First-principles data

## Y3(C6N9)(CN2)3 (space group C2/m)
r²SCAN+rVV10 results
volume: 15 A^3/atom

## orthorhombic WGa (space group Cmce)
r²SCAN results
volume: 17 A^3/atom

## monoclinic BiSnF$_{5}$ (space group Cc)
r²SCAN+rVV10 results
volume: 15 A^3/atom

## triclinic B$_{3}$NO$_{6}$ (space group P1)
r²SCAN results
volume: 17 A^3/atom

## γ-CuBr
r²SCAN results
volume: 23 A^3/atom
lab value: volume = 23.03 Å³/atom (diffraction)

## orthorhombic Sn$_{2}$Sb$_{2}$O$_{5}$ (space group Cmce)
r²SCAN+rVV10 results
volume: 18 A^3/atom

## Cu4TbAg4K3Rb2F32 (space group P4, no. 75)
HSE06 results
volume: 17 A^3/atom

## triclinic CuGa$_{2}$RhS$_{5}$ (space group P1)
r²SCAN+rVV10 results
volume: 19 A^3/atom

## hexagonal Pt$_{2}$GaB$_{2}$ (space group P6$_{3}$/mmc)
r²SCAN results
volume: 13 A^3/atom

## rhombohedral CrNb$_{4}$S$_{8}$ (space group R3m)
r²SCAN+rVV10 results
volume: 18 A^3/atom

## triclinic CuAlSnF$_{7}$ (space group P1)
r²SCAN+rVV10 results
volume: 12 A^3/atom

## orthorhombic Zn$_{3}$RuO$_{5}$ (space group Pmn2$_{1}$)
r²SCAN results
volume: 11 A^3/atom

## Sr2MnOS3 (space group P21)
r²SCAN results
volume: 22 A^3/atom

## monoclinic TeSe$_{2}$ (space group C2)
r²SCAN+rVV10 results
volume: 29 A^3/atom

## orthorhombic ZrSnS$_{3}$ (space group Pnma)
r²SCAN+rVV10 results
volume: 24 A^3/atom
lab value: volume = 23.63 Å³/atom (295 K, diffraction)

## Li4Y3SbF16 (space group P-4)
r²SCAN results
volume: 12 A^3/atom

## Pb2MnSi2O7Br (space group P4bm)
HSE06 results
volume: 15 A^3/atom

## orthorhombic SrMgIn$_{2}$O$_{5}$ (space group Pnnm)
r²SCAN results
volume: 13 A^3/atom

## triclinic WS$_{4}$ (space group P$\bar{1}$)
r²SCAN+rVV10 results
volume: 22 A^3/atom

## GeTaWS7 (space group P1)
r²SCAN+rVV10 results
volume: 22 A^3/atom

## tetragonal FeTh$_{2}$N$_{4}$ (space group I4/mmm)
PBEsol results
volume: 12 A^3/atom

## monoclinic SrMn$_{3}$O$_{4}$ (space group C2/c)
r²SCAN+U results
volume: 14 A^3/atom

## trigonal Cr$_{2}$TeO$_{6}$ (space group P$\bar{3}$1m)
r²SCAN+rVV10 results
volume: 10 A^3/atom
lab value: Cr2TeO6 (P42/mnm): volume = 10.35 Å³/atom (diffraction)

## monoclinic BaSrY$_{2}$S$_{5}$ (space group C2/m)
r²SCAN results
volume: 27 A^3/atom